With HISS, we obtain for Ta₄Au (I4/m) a volume of 17.8 Å³ per atom.

With r²SCAN+rVV10, we obtain for Mn₂PdGe (P4/mmm) a volume of 14.8 Å³ per atom.

With HSE06, we obtain for HfTiMoNi (P4mm) a volume of 15.9 Å³ per atom.

With Stillinger-Weber (force field), we obtain for HgZn₂Te₃ (C222₁) a volume of 30.0 Å³ per atom.

With r²SCAN+SOC, we obtain for ZrNb₃C₂N₂ (P3m1) a volume of 11.6 Å³ per atom.

Calculations on ZrTiPt₂Si₂ (P-4m2) with LDA yield a volume of 17.3 Å³ per atom.

With r2SCAN, we obtain for TiTa₂Ru (I4/mmm) a volume of 16.4 Å³ per atom.

Calculations on KScIn₂Br₆ (R3) with r2SCAN yield a volume of 35.8 Å³ per atom.

Calculations on layered hexagonal MgMoN₂ ((0001) plane strained biaxially by +1%) with PBEsol yield a volume of 9.7 Å³ per atom. Experimentally, unstrained MgMoN2 (P63/mmc) has a volume of 9.68 Å³/atom (298 K, diffraction).

With PBEsol+SOC, we obtain for RuPdZn₂ (Fm-3m) a volume of 13.4 Å³ per atom.

With MACE-MPA-0 (machine-learned potential), we obtain for PbHgS₂ (Pmn2₁) (at 1 GPa) a volume of 28.8 Å³ per atom.

Calculations on SrHfP₂ (R-3m) with PBEsol yield a volume of 21.9 Å³ per atom.

Calculations on Cd₃Mg₂S₅ (I-4m2) with r2SCAN yield a volume of 24.3 Å³ per atom.

With SCAN, we obtain for Cd₂STe (P3m1) a volume of 29.6 Å³ per atom.

Calculations on CsLi2Cl3 (Immm) with PBEsol+D3(BJ) yield a volume of 22.5 Å³ per atom.

With HSE06, we obtain for LaNaS₂ (R3m) a volume of 26.4 Å³ per atom.

Calculations on Al₃NP₂ (P-4m2) (+3% [001] uniaxial strain) with PET-MAD-S 1.6 (machine-learned potential) yield a volume of 16.7 Å³ per atom.

Calculations on IrPdCuGa (F-43m) with LDA yield a volume of 13.0 Å³ per atom.

Calculations on ScNbO₄ (C2/m) with HISS yield a volume of 13.5 Å³ per atom.

Calculations on KLa₂NbO₆ (C2/m) with HSE06 yield a volume of 15.7 Å³ per atom.

With r²SCAN+D3(BJ), we obtain for AgAuS (P2₁/m) ((100) plane strained biaxially by +2%) a volume of 22.1 Å³ per atom.

With PET-OMAD-S (machine-learned potential), we obtain for MgHg5S5Se (Cm) a volume of 25.4 Å³ per atom.

Calculations on delafossite AgInO₂ (R-3m) (+2% [11-20] uniaxial strain) with LDA yield a volume of 14.5 Å³ per atom. In experiments on unstrained AgInO2 (R-3m), the volume is 14.63 Å³/atom (diffraction).

With SCAN, we obtain for MgY₃N (Pm-3m) ((001) plane strained biaxially by -3%) a volume of 22.2 Å³ per atom.

Calculations on ZrCoNiSi2 (I-4m2) (+2% uniaxial strain along [001]) with r2SCAN yield a volume of 13.6 Å³ per atom.

Calculations on Y₂ScInN₄ (I4/mmm) (at 3 GPa) with PET-OMAD-S (machine-learned potential) yield a volume of 13.0 Å³ per atom.

Calculations on CoNiW2Sb4 (P-3m1) with r²SCAN+rVV10 yield a volume of 18.3 Å³ per atom.

Calculations on Ga₂AlB₂Sb₅ (R3m) with LAK yield a volume of 25.9 Å³ per atom.

With GFN1-xTB (tight binding), we obtain for Ge₆SiC (R3m) (+0.5% [0001] uniaxial strain) a volume of 21.2 Å³ per atom.

Calculations on Ti₆Nb₂VZn₃ (Cmmm) ((001) plane strained biaxially by +1.2%) with PBEsol yield a volume of 15.7 Å³ per atom.

With MACE-MPA-0 (machine-learned potential), we obtain for Hg₂Mg₃ZnS₆ (Cm) a volume of 23.9 Å³ per atom.

With r2SCAN, we obtain for SbAlNP (P222₁) a volume of 18.4 Å³ per atom.